[PBEsol] SrIrZn2 in #160 (remark: without LO-TO splitting): ω_max(Γ) = 233 cm^-1
[HSE06] SiGe4C in #156, [1-100] axis strained uniaxially by +0.75% (remark: without LO-TO splitting): ω_max(Γ) = 660 cm^-1
[PBEsol] PtGeSi in #44 (remark: without LO-TO splitting): ω_max(Γ) = 275 cm^-1
[PBEsol] CsCdClBr2 in #11 (remark: without LO-TO splitting): ω_max(Γ) = 250 cm^-1
[PBEsol] ordered Mg0.25Zn0.75O in #25 (remark: without LO-TO splitting): ω_max(Γ) = 548 cm^-1
[PBEsol] Hf2PtH2 in #139 (remark: without LO-TO splitting): ω_max(Γ) = 1177 cm^-1
[HSE06+D3(BJ)] VTe2 in P-3m1, +2.4% shear strain between [1-100] and [0001] (remark: without LO-TO splitting): ω_max(Γ) = 269 cm^-1
[WC] Y2AsO2 in I4/mmm (remark: without LO-TO splitting): ω_max(Γ) = 576 cm^-1
[r2SCAN] In2Ga3N3Bi2 in #160 (remark: without LO-TO splitting): ω_max(Γ) = 695 cm^-1
[HSE06] MgAgCu2 in #139 (remark: without LO-TO splitting): ω_max(Γ) = 260 cm^-1
[HSE06] Ca3Hg2Ga in #123, at the lattice parameters of Ca3Ag2Ga (remark: without LO-TO splitting): ω_max(Γ) = 177 cm^-1
[rVV10] ZrMoSe3Te in P3m1 (remark: without LO-TO splitting): ω_max(Γ) = 305 cm^-1
[PET-OMat-S (machine-learned potential)] Heusler TiFe2Sn in Fm-3m (remark: without LO-TO splitting): ω_max(Γ) = 254 cm^-1
[PBEsol] NbNi in #11 (remark: without LO-TO splitting): ω_max(Γ) = 256 cm^-1
[r2SCAN] CrCu5 in #65, at the lattice parameters of CrRh5 (remark: without LO-TO splitting): ω_max(Γ) = 211 cm^-1
[PET-OMAD-S (machine-learned potential)] Al2B3N4As in Imm2 (remark: without LO-TO splitting): ω_max(Γ) = 972 cm^-1
[GAM] Pd4Au4Ge in #139 (remark: without LO-TO splitting): ω_max(Γ) = 168 cm^-1
[HSE06] AuAgCl6 in #148 (remark: without LO-TO splitting): ω_max(Γ) = 328 cm^-1
[PBEsol] Sn7Ge4Si in #156, +0.8% equibiaxial strain in (0001) (remark: without LO-TO splitting): ω_max(Γ) = 315 cm^-1
[SG4] MgBe2SeS2 in #9, [001] axis strained uniaxially by +1.2% (remark: without LO-TO splitting): ω_max(Γ) = 565 cm^-1
[r2SCAN] BaO2 in Cmcm (remark: without LO-TO splitting): ω_max(Γ) = 887 cm^-1; vs measured: BaO2 (I4/mmm): highest zone-centre phonon = 843 cm⁻¹ (powder, Raman)
[PBEsol] WTi2C2Si in #194 (remark: without LO-TO splitting): ω_max(Γ) = 669 cm^-1
[PET-OMat-S (machine-learned potential)] CoPt2Si6 in #164 (remark: without LO-TO splitting): ω_max(Γ) = 384 cm^-1
[r2SCAN] MgHgZn2Te4 in #121 (remark: without LO-TO splitting): ω_max(Γ) = 269 cm^-1